Relaxed structures from a DFT study of Au on Pb's site in PbZrO3 (Pbam)

They can include metastable forms and reference structures, such as a clean host or a free molecule. Learned potentials proposed many of the starting structures, and made any amorphous part.

A periodic cell (AuO96Pb31Zr32, charge +1), relaxed in r2SCAN with forces of up to 0.10 eV/Å left:
160
Lattice="0 11.8259 -8.2202 0 -11.8259 -8.2202 -11.8314 0 -8.2202" pbc="T T T"
Zr -10.295 -1.429 -22.572
O -11.564 2.716 -22.573
O -8.857 -0.016 -22.538
O -10.583 -1.808 -20.551
Au -11.452 2.574 -20.553
O -10.053 3.994 -20.553
O -5.925 -0.021 -18.88
O -8.869 -0.007 -18.567
Zr -10.405 -7.411 -18.516
Zr -10.297 -1.43 -18.531
Zr -7.47 1.467 -18.511
O -11.557 2.712 -18.531
Zr -10.306 4.511 -18.416
O -9.044 -3.074 -18.253
O -6.084 -2.839 -18.261
O -5.697 2.788 -18.266
O -8.606 3.146 -18.214
Pb -7.573 -7.468 -16.494
O -10.089 -7.088 -16.461
Pb -10.106 -4.318 -16.515
Pb -7.144 -1.534 -16.489
Pb -4.704 1.489 -16.467
O -7.681 -4.786 -16.44
O -10.606 -1.114 -16.424
O -4.747 -1.141 -16.447
O -7.085 1.13 -16.448
Pb -10.526 1.401 -16.358
Pb -7.569 4.366 -16.386
O -10.082 4.723 -16.424
O -7.682 7.031 -16.442
Pb -10.107 7.512 -16.366
O -8.634 -8.708 -14.707
O -3.08 -3.059 -14.664
O -9.036 -3.091 -14.623
O -6.071 -2.863 -14.641
O -5.711 2.786 -14.636
O -8.648 3.101 -14.639
O -2.735 3.081 -14.594
O -9.043 8.751 -14.632
Zr -10.297 -7.316 -14.466
Zr -1.58 1.378 -14.467
O -11.561 2.73 -14.545
Zr -7.467 -10.354 -14.37
Zr -4.485 -7.399 -14.385
Zr -7.329 -4.452 -14.397
Zr -10.297 -1.491 -14.38
Zr -4.404 -1.51 -14.393
Zr -7.44 1.452 -14.385
Zr -10.403 4.413 -14.364
Zr -4.494 4.417 -14.386
Zr -7.329 7.37 -14.389
O -0.2 -0.241 -14.25
O -8.949 0.067 -14.286
O -3.075 0.055 -14.264
O -5.929 5.876 -14.257
O -5.945 -5.962 -14.222
O -8.888 -5.921 -13.979
O -2.993 -5.891 -13.996
O -5.968 -0.052 -13.994
O -8.895 5.919 -14.01
O -2.976 5.913 -13.998
Pb -4.746 -10.367 -12.317
O -7.215 -9.965 -12.332
O -4.318 -7.757 -12.332
Pb -7.553 -7.401 -12.296
Pb -1.783 -7.404 -12.332
Pb -4.114 -4.493 -12.339
Pb -10.017 -4.409 -12.335
O -7.546 -4.099 -12.331
O -1.607 -4.07 -12.331
O -10.505 -1.848 -12.331
O -4.591 -1.848 -12.331
Pb -7.071 -1.487 -12.335
Pb -1.175 -1.367 -12.333
Pb -4.758 1.439 -12.331
Pb -10.648 1.474 -12.333
O -1.327 1.494 -12.331
O -7.25 1.829 -12.33
O -10.148 4.043 -12.33
O -4.323 4.067 -12.33
Pb -7.689 4.445 -12.331
Pb -1.891 4.615 -12.331
Pb -10.015 7.362 -12.33
Pb -4.119 7.432 -12.332
O -7.539 7.718 -12.331
O -4.578 9.986 -12.33
Pb -7.043 10.345 -12.336
O -8.895 -5.917 -10.689
O -2.999 -5.887 -10.666
O -5.969 -0.054 -10.669
O -8.896 5.92 -10.652
O -2.976 5.913 -10.664
O -0.048 -6.001 -10.454
O -0.018 5.839 -10.453
O -5.97 -5.984 -10.444
O -0.204 -0.244 -10.414
O -8.948 0.063 -10.374
O -3.077 0.057 -10.395
O -5.929 5.876 -10.404
Zr -4.482 -7.396 -10.275
Zr -1.407 -4.474 -10.292
Zr -7.331 -4.445 -10.263
Zr -10.299 -1.49 -10.282
Zr -4.405 -1.511 -10.269
Zr -7.441 1.449 -10.277
Zr -4.495 4.418 -10.275
Zr -7.329 7.369 -10.272
Zr -1.394 7.373 -10.264
Zr -4.362 10.353 -10.269
Zr -1.58 1.377 -10.195
O -2.723 -8.7 -10.07
O -11.565 2.734 -10.109
O -2.734 3.081 -10.067
O -9.036 -3.091 -10.035
O -3.074 -3.053 -9.992
O -6.066 -2.868 -10.021
O -5.712 2.786 -10.022
O -8.652 3.098 -10.013
O -3.129 8.716 -10.047
O -0.134 8.943 -9.991
O -0.072 -2.98 -9.899
Pb -1.167 -1.562 -8.317
Pb -10.522 1.409 -8.296
O -1.138 -10.567 -8.236
Pb -1.746 -7.455 -8.218
O -4.108 -7.078 -8.217
O -1.777 -4.847 -8.218
Pb -4.14 -4.39 -8.207
Pb -7.144 -1.523 -8.167
O -10.605 -1.117 -8.238
O -4.747 -1.144 -8.215
O -7.081 1.119 -8.216
O -1.134 1.261 -8.205
Pb -4.706 1.489 -8.194
Pb -1.748 4.37 -8.222
O -4.105 4.753 -8.225
O -1.778 6.981 -8.224
Pb -4.144 7.429 -8.234
Pb -1.162 10.267 -8.126
O -0.134 -2.881 -6.45
O -0.071 8.847 -6.542
O -3.129 -3.112 -6.396
O -6.084 -2.838 -6.395
O -5.714 2.803 -6.417
O -2.724 3.124 -6.372
Zr -1.39 -4.456 -6.178
Zr -4.362 -1.468 -6.172
Zr -1.405 7.352 -6.151
Zr -1.527 1.461 -6.143
O -0.015 -5.987 -5.988
O -2.968 0.016 -6.022
O -0.044 5.826 -5.989
O -0.036 -0.053 -5.787
O -5.92 -0.02 -5.786
O -1.6 -4.132 -4.112
Pb -1.166 -1.449 -4.112
O -1.327 1.825 -4.111
O -0.042 -0.056 -2.432
O -2.98 0.025 -2.202
Zr -1.525 1.461 -2.078

A periodic cell (AuO96Pb31Zr32, charge +3), relaxed in r2SCAN:
160
Lattice="0 11.8259 -8.2202 0 -11.8259 -8.2202 -11.8314 0 -8.2202" pbc="T T T"
O -10.606 -1.857 -20.57
O -7.904 1.76 -20.485
O -10.059 3.832 -20.499
Pb -10.066 -4.317 -20.362
Au -9.781 1.986 -19.737
O -6.067 -0.042 -18.901
O -9.207 0.36 -18.66
O -11.349 2.59 -18.562
Zr -10.414 -7.368 -18.466
Zr -10.368 -1.423 -18.508
O -9.054 -3.03 -18.415
Zr -10.337 4.596 -18.416
Zr -7.226 1.554 -18.349
O -6.054 -2.852 -18.241
O -8.319 3.403 -17.842
Pb -10.6 -10.353 -16.458
Pb -10.112 -4.403 -16.514
O -4.792 -1.127 -16.451
O -7.494 6.603 -16.468
Pb -7.671 -7.463 -16.443
O -10.098 -7.03 -16.402
O -7.662 -4.669 -16.426
Pb -7.124 -1.546 -16.44
O -10.549 -1.14 -16.445
O -7.145 1.044 -16.427
O -10.216 4.745 -16.406
Pb -10.336 7.571 -16.365
Pb -4.349 1.287 -16.32
Pb -10.511 1.484 -16.25
Pb -7.841 4.452 -16.027
O -6.217 3.346 -14.907
O -8.77 -8.792 -14.782
O -8.902 2.933 -14.797
O -3.089 -3.029 -14.672
O -2.951 2.988 -14.749
O -9.054 8.67 -14.705
O -11.788 -8.9 -14.646
O -6.128 -2.755 -14.579
O -9.107 -3.157 -14.52
O -3.041 0.07 -14.503
O -11.7 2.83 -14.464
Zr -7.484 -10.346 -14.399
Zr -10.377 -7.457 -14.378
Zr -4.497 -7.414 -14.376
Zr -7.341 -4.432 -14.375
Zr -1.442 -4.445 -14.35
Zr -10.295 -1.478 -14.39
Zr -4.375 -1.468 -14.365
Zr -7.43 1.446 -14.363
Zr -4.487 4.471 -14.403
Zr -7.326 7.396 -14.373
Zr -10.305 10.386 -14.386
O -8.785 11.699 -14.382
Zr -1.451 1.484 -14.335
Zr -10.502 4.433 -14.281
O -0.128 -0.139 -14.185
O -8.884 0.018 -14.242
O -8.63 5.613 -14.232
O -11.809 5.952 -14.217
O -5.675 6.159 -14.206
O -11.693 -5.852 -14.134
O -5.885 -5.875 -14.105
O -5.866 0.132 -14.061
O -2.988 -5.874 -13.998
O -2.887 5.864 -14.005
O -8.813 -5.978 -13.935
Pb -10.118 -4.426 -12.5
Pb -4.159 7.354 -12.462
Pb -7.058 -1.473 -12.363
Pb -1.207 -1.429 -12.377
O -7.387 1.91 -12.351
O -4.339 4.024 -12.376
O -7.562 7.595 -12.365
Pb -7.104 10.463 -12.378
O -4.173 -7.754 -12.331
Pb -1.804 -7.444 -12.316
Pb -7.487 -7.22 -12.322
Pb -4.235 -4.553 -12.337
O -7.484 -4.058 -12.303
O -1.498 -4.01 -12.331
O -10.526 -1.826 -12.322
O -4.575 -1.732 -12.318
O -1.725 1.665 -12.337
O -10.105 4.124 -12.291
O -4.628 10.028 -12.326
Pb -10.63 1.442 -12.239
Pb -7.656 4.432 -12.192
Pb -1.76 4.436 -12.228
Pb -4.482 1.432 -12.135
O -8.933 -5.88 -10.757
O -3 -5.828 -10.691
O -2.978 5.917 -10.719
O -5.919 -5.946 -10.634
O -6.03 -0.068 -10.623
O -0.29 -0.273 -10.502
O -0.074 5.784 -10.477
O -8.905 5.965 -10.507
O -0.005 -5.922 -10.404
O -8.981 0.097 -10.429
O -5.931 5.865 -10.415
O -3.158 -11.665 -10.311
Zr -1.529 -10.366 -10.273
O -5.614 -9.077 -10.278
Zr -4.459 -7.371 -10.267
Zr -7.356 -4.449 -10.274
Zr -1.436 -4.444 -10.285
Zr -10.295 -1.501 -10.27
O -3.184 0.215 -10.303
Zr -1.483 1.422 -10.299
Zr -7.439 1.46 -10.314
Zr -4.464 4.442 -10.292
Zr -7.304 7.375 -10.268
Zr -1.442 7.396 -10.292
Zr -4.406 10.315 -10.296
Zr -4.412 -1.492 -10.232
O -5.622 2.726 -10.129
O -11.582 2.754 -10.131
O -2.633 3.188 -10.104
O -2.698 -8.649 -10.031
O -6.024 -2.909 -9.976
O -2.997 -2.925 -9.983
O -8.626 3.154 -9.998
O -3.069 8.799 -9.998
O -8.932 -3.029 -9.866
O -0.047 -2.943 -9.923
O -0.055 8.866 -9.936
O -4.154 -6.955 -8.252
Pb -1.214 -1.579 -8.306
Pb -4.657 1.449 -8.252
O -1.223 -10.625 -8.244
Pb -1.731 -7.493 -8.161
O -1.756 -4.756 -8.203
Pb -4.184 -4.414 -8.184
Pb -7.229 -1.456 -8.237
O -10.616 -1.112 -8.238
O -4.771 -1.048 -8.192
O -7.088 1.202 -8.214
O -1.185 1.327 -8.232
Pb -1.751 4.374 -8.184
O -4.155 4.731 -8.218
O -1.79 6.968 -8.234
Pb -4.122 7.429 -8.211
Pb -1.209 10.351 -8.16
O -0.083 8.879 -6.593
O -6.16 -2.771 -6.45
O -0.186 -2.81 -6.413
O -2.808 3.091 -6.376
O -3.184 -3.111 -6.331
Zr -1.381 -4.477 -6.163
Zr -4.414 -1.473 -6.165
Zr -1.54 1.46 -6.179
O -5.837 2.862 -6.171
O -3.024 0.03 -6.001
O -0.007 -0.004 -5.827
O -5.956 0.06 -5.666
Pb -1.152 -1.481 -4.205
O -1.535 -4.067 -4.11
Pb -4.461 1.459 -4.131
O -1.505 1.779 -4.104
O -0.077 -0.071 -2.418

A periodic cell (AuO96Pb31Zr32, charge -1), relaxed in r2SCAN:
160
Lattice="0 11.8259 -8.2202 0 -11.8259 -8.2202 -11.8314 0 -8.2202" pbc="T T T"
Zr -10.294 -1.421 -22.593
O -10.5 -1.849 -20.567
O -10.148 3.812 -20.555
Au -10.669 1.799 -20.106
O -11.636 0.217 -19.033
O -5.853 0.043 -18.898
O -11.793 -5.852 -18.67
O -11.767 5.939 -18.713
Zr -10.417 -7.37 -18.511
Zr -10.268 -1.434 -18.525
O -8.678 -0.174 -18.535
Zr -7.457 1.468 -18.51
Zr -10.406 4.414 -18.469
O -11.665 -8.984 -18.271
O -9.13 -3.135 -18.299
O -6.172 -2.773 -18.313
O -5.761 2.848 -18.246
O -8.701 3.069 -18.147
Pb -10.66 -10.302 -16.46
Pb -7.651 -7.473 -16.475
O -7.721 -4.772 -16.451
Pb -10.1 -4.395 -16.455
Pb -7.162 -1.48 -16.458
O -10.691 -1.168 -16.478
O -4.756 -1.178 -16.467
O -1.213 1.126 -16.49
O -10.047 4.818 -16.45
O -7.705 7.059 -16.459
O -10.072 -7.04 -16.444
O -7.069 1.113 -16.448
Pb -10.643 1.535 -16.414
Pb -4.681 1.517 -16.444
Pb -7.648 4.379 -16.427
Pb -10.114 7.478 -16.419
O -11.762 -8.932 -14.767
O -8.702 -8.758 -14.721
O -11.665 2.83 -14.674
O -8.701 3.076 -14.663
O -2.805 3.081 -14.722
O -9.088 -3.123 -14.648
O -3.142 -3.088 -14.639
O -6.109 -2.843 -14.598
O -5.725 2.805 -14.629
O -9.087 8.714 -14.631
Zr -7.471 -10.369 -14.385
Zr -10.405 -7.444 -14.403
Zr -4.507 -7.376 -14.408
Zr -7.353 -4.444 -14.387
Zr -10.309 -1.477 -14.408
Zr -4.385 -1.466 -14.403
Zr -7.457 1.452 -14.392
Zr -4.494 4.442 -14.412
Zr -10.41 4.452 -14.392
Zr -7.348 7.382 -14.399
O -8.878 -0.016 -14.286
O -3.021 0.04 -14.34
Zr -1.502 1.462 -14.345
O -8.789 11.746 -14.337
O -11.804 -5.933 -14.192
O -5.949 -5.928 -14.221
O -0.091 -0.081 -14.169
O -5.913 5.918 -14.246
O -8.894 -5.966 -13.955
O -2.97 -5.913 -14.016
O -11.814 0.007 -14.022
O -5.934 -0.019 -14.031
O -8.864 5.893 -14.016
O -2.929 5.873 -14.018
Pb -4.761 -10.379 -12.359
Pb -1.825 -7.369 -12.351
O -10.485 -1.828 -12.355
Pb -4.695 1.482 -12.402
Pb -1.815 4.458 -12.382
O -7.238 -10.001 -12.337
O -4.289 -7.74 -12.344
Pb -7.679 -7.358 -12.348
Pb -10.06 -4.449 -12.329
Pb -4.119 -4.435 -12.333
O -7.57 -4.078 -12.342
O -1.643 -4.049 -12.348
O -4.554 -1.806 -12.339
Pb -7.048 -1.48 -12.327
Pb -1.121 -1.433 -12.313
Pb -10.68 1.451 -12.339
O -7.262 1.825 -12.347
O -1.746 1.8 -12.338
O -4.27 4.048 -12.347
O -10.208 4.074 -12.344
Pb -7.722 4.451 -12.336
Pb -10.042 7.412 -12.344
Pb -4.103 7.401 -12.336
O -7.562 7.754 -12.343
O -4.601 9.967 -12.342
Pb -7.076 10.345 -12.29
O -8.876 -5.969 -10.718
O -2.94 -5.91 -10.677
O -11.801 0.023 -10.679
O -8.85 5.885 -10.668
O -2.908 5.852 -10.668
O -5.87 0.023 -10.643
O -5.92 -5.903 -10.46
O -5.893 5.947 -10.456
O -8.845 -0.03 -10.44
Zr -1.547 -10.37 -10.299
Zr -4.503 -7.38 -10.29
Zr -7.35 -4.442 -10.29
Zr -1.423 -4.419 -10.296
Zr -10.294 -1.472 -10.297
Zr -4.362 -1.453 -10.281
O -2.828 -0.092 -10.34
Zr -7.442 1.46 -10.299
Zr -1.524 1.515 -10.311
Zr -4.495 4.447 -10.28
Zr -7.347 7.374 -10.287
Zr -1.404 7.371 -10.29
Zr -4.379 10.35 -10.291
O -9.093 -3.129 -10.063
O -3.185 -3.129 -10.055
O -6.119 -2.818 -10.083
O -0.269 -2.692 -10.132
O -3.192 8.674 -10.095
O -0.213 9.026 -10.096
O -2.798 -8.754 -10.044
O -5.771 2.857 -10.024
O -8.707 3.075 -10.035
O -2.855 3.025 -9.936
O -0.038 3.036 -9.722
Pb -1.735 -7.5 -8.219
O -4.165 -7.02 -8.242
O -1.753 -4.732 -8.234
Pb -4.174 -4.387 -8.23
Pb -7.144 -1.507 -8.223
Pb -1.273 -1.51 -8.21
O -10.638 -1.179 -8.247
O -4.734 -1.177 -8.226
O -1.171 1.021 -8.225
O -7.096 1.125 -8.234
Pb -4.714 1.538 -8.232
Pb -1.711 4.361 -8.24
O -4.204 4.815 -8.231
O -1.776 7.088 -8.241
Pb -4.163 7.438 -8.224
Pb -1.192 10.341 -8.161
O -3.166 -3.133 -6.384
O -6.121 -2.816 -6.417
O -0.192 -2.828 -6.375
O -5.752 2.835 -6.439
O -2.798 3.06 -6.448
O -0.153 8.958 -6.427
Zr -1.403 -4.464 -6.178
Zr -4.391 -1.482 -6.17
Zr -1.547 1.448 -6.182
Zr -1.422 7.387 -6.175
O -2.939 -0.039 -6.016
O -0.011 5.901 -6.018
O -5.881 0.021 -5.803
O -1.636 -4.097 -4.123
Pb -1.151 -1.497 -4.106
O -1.322 1.835 -4.14
O -2.927 -0.048 -2.25

A periodic cell (AuO96Pb31Zr32, charge -3), relaxed in r2SCAN:
160
Lattice="0 11.8259 -8.2202 0 -11.8259 -8.2202 -11.8314 0 -8.2202" pbc="T T T"
Zr -10.25 -1.386 -22.55
O -10.542 -1.933 -20.55
Au -9.797 1.146 -20.586
O -10.23 4.215 -20.557
O -5.805 0.091 -18.845
O -11.821 -5.916 -18.678
Zr -7.504 1.446 -18.607
O -11.825 5.917 -18.625
Zr -10.396 -7.371 -18.5
Zr -10.252 -1.398 -18.542
Zr -10.422 4.409 -18.523
O -6.179 -2.749 -18.365
O -9.134 -3.17 -18.321
O -8.561 -0.31 -18.257
O -11.66 -8.977 -18.226
O -5.816 2.886 -18.172
O -8.716 3.05 -18.174
O -11.741 2.898 -18.102
Pb -10.646 -10.256 -16.468
O -10.061 -7.026 -16.458
O -7.675 -4.719 -16.453
Pb -10.106 -4.354 -16.456
Pb -7.234 -1.402 -16.507
O -10.62 -1.289 -16.451
O -4.732 -1.214 -16.46
O -7.084 1.121 -16.457
Pb -4.745 1.527 -16.489
Pb -7.67 4.346 -16.473
Pb -7.673 -7.475 -16.419
Pb -10.641 1.557 -16.42
O -10.063 4.797 -16.437
O -7.673 7.123 -16.44
Pb -10.109 7.501 -16.417
O -10.601 10.506 -16.442
Pb -1.172 -1.423 -16.261
O -11.741 -8.929 -14.795
O -8.711 -8.767 -14.726
O -11.653 2.843 -14.662
O -5.752 2.842 -14.656
O -8.717 3.038 -14.675
O -2.791 3.066 -14.688
O -9.073 -3.127 -14.619
O -3.123 -3.091 -14.64
O -9.13 8.661 -14.559
O -6.053 -2.852 -14.461
Zr -10.419 -7.414 -14.366
Zr -4.52 -7.391 -14.394
Zr -7.335 -4.421 -14.401
Zr -10.295 -1.483 -14.389
Zr -4.373 -1.452 -14.402
Zr -7.44 1.453 -14.39
Zr -4.485 4.436 -14.399
Zr -10.399 4.456 -14.398
Zr -7.341 7.377 -14.401
Zr -7.515 -10.384 -14.278
O -11.825 -5.912 -14.277
O -8.826 -0.053 -14.287
O -0.083 -0.129 -14.28
O -2.94 0.001 -14.334
Zr -1.479 1.469 -14.338
O -5.925 -5.916 -14.218
O -5.874 5.951 -14.227
O -8.844 -5.949 -14.059
O -2.969 -5.918 -13.993
O -11.756 0.04 -14.042
O -5.88 0.017 -14.027
O -8.816 5.859 -14.015
O -2.927 5.87 -13.99
Pb -4.676 -10.408 -12.34
O -6.932 -9.879 -12.334
O -4.316 -7.76 -12.337
Pb -1.831 -7.375 -12.35
Pb -7.696 -7.267 -12.34
Pb -10.025 -4.477 -12.314
Pb -4.13 -4.411 -12.335
O -7.609 -4.129 -12.338
O -1.649 -4.052 -12.334
O -10.474 -1.837 -12.34
O -4.471 -1.762 -12.337
Pb -7.019 -1.534 -12.323
Pb -1.135 -1.538 -12.3
Pb -4.712 1.43 -12.323
Pb -10.668 1.455 -12.348
O -7.257 1.816 -12.337
O -1.529 1.774 -12.338
O -4.279 4.046 -12.338
O -10.176 4.053 -12.337
Pb -1.807 4.445 -12.33
Pb -7.715 4.46 -12.343
Pb -10.053 7.441 -12.338
Pb -4.11 7.368 -12.325
O -7.555 7.752 -12.335
O -4.586 9.999 -12.336
Pb -7.01 10.21 -12.335
O -2.964 -5.923 -10.681
O -5.882 0.015 -10.652
O -8.81 5.854 -10.66
O -2.925 5.868 -10.688
O -8.839 -5.953 -10.622
O -11.754 0.04 -10.638
O -5.922 -5.916 -10.459
O -5.865 5.959 -10.45
O -8.817 -0.063 -10.392
O -0.061 -0.11 -10.436
O -2.944 0.001 -10.367
Zr -4.517 -7.393 -10.28
Zr -1.421 -4.463 -10.279
Zr -7.332 -4.425 -10.269
Zr -10.299 -1.479 -10.276
Zr -4.37 -1.456 -10.265
Zr -7.446 1.455 -10.283
Zr -1.472 1.46 -10.33
Zr -4.487 4.433 -10.274
Zr -7.343 7.374 -10.27
Zr -1.418 7.38 -10.267
Zr -4.374 10.358 -10.268
O -6.061 -2.847 -10.236
O -0.22 9.02 -10.151
O -2.81 -8.78 -10.054
O -9.089 -3.144 -10.081
O -0.179 -2.857 -10.099
O -3.211 8.658 -10.075
O -3.133 -3.099 -10.038
O -5.749 2.835 -10.031
O -8.726 3.031 -9.995
O -2.786 3.071 -9.998
O -1.204 -10.69 -8.268
Pb -1.171 -1.457 -8.342
Pb -1.723 -7.515 -8.21
O -4.15 -7.024 -8.231
O -1.789 -4.769 -8.228
Pb -4.162 -4.386 -8.242
Pb -7.243 -1.398 -8.164
O -4.735 -1.211 -8.215
O -7.086 1.123 -8.218
O -1.202 1.131 -8.189
Pb -4.755 1.523 -8.175
Pb -1.725 4.31 -8.247
O -4.152 4.796 -8.224
O -1.786 7.059 -8.225
Pb -4.165 7.448 -8.199
O -5.814 2.883 -6.492
O -3.199 -3.157 -6.392
O -8.546 -0.326 -6.43
O -2.8 3.055 -6.392
O -0.151 8.947 -6.354
O -0.214 -2.812 -6.343
O -6.177 -2.747 -6.304
Zr -1.419 -4.451 -6.179
Zr -4.374 -1.471 -6.182
Zr -1.533 1.434 -6.164
Zr -1.418 7.373 -6.17
O -2.881 -0.083 -6.01
O -0.001 5.9 -5.988
O -5.806 0.094 -5.828
O -1.646 -4.084 -4.118
Pb -1.132 -1.567 -4.089
O -1.258 1.835 -4.117
O -2.871 -0.093 -2.236
Zr -1.534 1.438 -2.069

A periodic cell (AuO96Pb31Zr32, charge -2, atomic moments summing to 0.7 μB), relaxed in r2SCAN:
160
Lattice="0 11.8259 -8.2202 0 -11.8259 -8.2202 -11.8314 0 -8.2202" pbc="T T T"
O -10.516 -1.867 -20.557
Au -10.11 1.401 -20.59
O -10.205 4.143 -20.557
O -5.845 0.047 -18.854
O -11.819 5.907 -18.636
Zr -10.405 -7.38 -18.502
Zr -10.286 -1.441 -18.522
Zr -7.478 1.455 -18.536
Zr -10.421 4.396 -18.516
O -8.688 -0.192 -18.445
O -9.107 -3.146 -18.285
O -6.148 -2.788 -18.311
O -11.643 -9.01 -18.246
O -5.776 2.849 -18.209
O -8.7 3.074 -18.193
O -11.744 2.89 -18.115
Pb -10.641 -10.292 -16.468
O -10.053 -7.035 -16.453
O -7.686 -4.757 -16.452
Pb -10.115 -4.377 -16.458
Pb -7.175 -1.469 -16.489
O -4.743 -1.181 -16.455
O -1.191 1.107 -16.479
Pb -4.714 1.525 -16.459
Pb -7.665 4.369 -16.451
Pb -7.668 -7.449 -16.443
O -10.638 -1.197 -16.437
O -7.087 1.118 -16.449
Pb -10.639 1.531 -16.431
O -10.054 4.79 -16.441
O -7.688 7.074 -16.44
Pb -10.111 7.442 -16.443
O -11.752 -8.927 -14.786
O -8.7 -8.753 -14.706
O -8.696 3.064 -14.656
O -2.798 3.066 -14.693
O -9.078 -3.123 -14.625
O -3.144 -3.104 -14.631
O -6.1 -2.824 -14.573
O -11.644 2.818 -14.644
O -5.741 2.825 -14.644
O -9.121 8.667 -14.596
Zr -7.479 -10.367 -14.354
Zr -10.42 -7.429 -14.378
Zr -4.511 -7.39 -14.392
Zr -7.338 -4.434 -14.399
Zr -10.295 -1.482 -14.386
Zr -4.376 -1.462 -14.4
Zr -7.444 1.455 -14.384
Zr -10.403 4.443 -14.392
Zr -4.488 4.432 -14.398
Zr -7.344 7.37 -14.397
Zr -10.282 10.387 -14.376
O -11.808 -5.909 -14.258
O -8.853 -0.031 -14.253
O -2.966 0.005 -14.294
Zr -1.486 1.468 -14.35
O -5.917 -5.911 -14.227
O -0.072 -0.098 -14.155
O -11.826 5.903 -14.224
O -5.891 5.932 -14.228
O -8.853 -5.942 -14.024
O -2.966 -5.924 -13.998
O -11.802 0.006 -14.004
O -5.904 0 -14.016
O -8.843 5.876 -14.004
O -2.933 5.871 -13.996
Pb -1.13 -1.417 -12.357
Pb -7.04 10.278 -12.363
Pb -4.738 -10.399 -12.334
O -7.113 -9.983 -12.336
O -4.31 -7.757 -12.336
Pb -1.826 -7.385 -12.334
Pb -7.714 -7.306 -12.331
Pb -10.035 -4.494 -12.342
Pb -4.116 -4.44 -12.341
O -7.569 -4.107 -12.337
O -1.636 -4.072 -12.336
O -10.498 -1.863 -12.336
O -4.551 -1.809 -12.337
Pb -7.044 -1.496 -12.34
Pb -4.698 1.443 -12.325
Pb -10.673 1.456 -12.336
O -7.259 1.822 -12.335
O -1.582 1.787 -12.338
O -4.273 4.04 -12.335
O -10.191 4.057 -12.336
Pb -7.717 4.448 -12.334
Pb -1.813 4.418 -12.323
Pb -10.043 7.416 -12.348
Pb -4.102 7.365 -12.34
O -7.562 7.759 -12.337
O -4.592 9.984 -12.337
O -2.972 -5.92 -10.673
O -11.804 0.004 -10.666
O -5.914 -0.007 -10.654
O -8.849 5.879 -10.668
O -2.94 5.876 -10.674
O -8.858 -5.939 -10.647
O -0.09 -0.115 -10.509
O -5.926 -5.917 -10.447
O -0.007 -5.934 -10.448
O -8.86 -0.027 -10.411
O -2.992 0.027 -10.375
O -5.901 5.923 -10.445
Zr -1.539 -10.382 -10.287
Zr -4.512 -7.388 -10.28
Zr -1.419 -4.452 -10.288
Zr -7.339 -4.431 -10.276
Zr -10.298 -1.485 -10.288
Zr -4.377 -1.465 -10.276
Zr -7.448 1.454 -10.288
Zr -1.485 1.46 -10.326
Zr -4.492 4.434 -10.273
Zr -7.346 7.374 -10.279
Zr -1.416 7.369 -10.276
Zr -4.378 10.349 -10.281
O -6.094 -2.828 -10.104
O -3.181 8.683 -10.057
O -0.204 9.003 -10.062
O -2.795 -8.764 -10.041
O -9.075 -3.12 -10.046
O -3.136 -3.096 -10.039
O -0.144 -2.891 -10.018
O -5.734 2.814 -10.034
O -8.696 3.066 -10.016
O -2.788 3.078 -9.992
Pb -1.187 -1.495 -8.302
Pb -1.73 -7.494 -8.21
O -4.158 -7.031 -8.229
O -1.793 -4.78 -8.227
Pb -4.161 -4.396 -8.243
Pb -7.177 -1.459 -8.191
O -10.637 -1.202 -8.232
O -4.746 -1.183 -8.216
O -7.083 1.115 -8.221
O -1.195 1.115 -8.194
Pb -4.713 1.522 -8.214
Pb -1.732 4.329 -8.244
O -4.158 4.787 -8.223
O -1.788 7.046 -8.225
Pb -4.164 7.434 -8.216
Pb -1.195 10.334 -8.159
O -5.777 2.847 -6.459
O -3.188 -3.148 -6.39
O -0.208 -2.82 -6.387
O -2.795 3.061 -6.408
O -0.163 8.955 -6.411
O -6.166 -2.77 -6.341
Zr -1.414 -4.46 -6.177
Zr -4.372 -1.476 -6.175
O -8.66 -0.217 -6.226
Zr -1.537 1.446 -6.167
Zr -1.419 7.371 -6.166
O -2.909 -0.061 -6
O -5.839 0.049 -5.81
O -1.631 -4.095 -4.116
Pb -1.149 -1.502 -4.121
O -1.299 1.837 -4.115
O -2.913 -0.058 -2.232
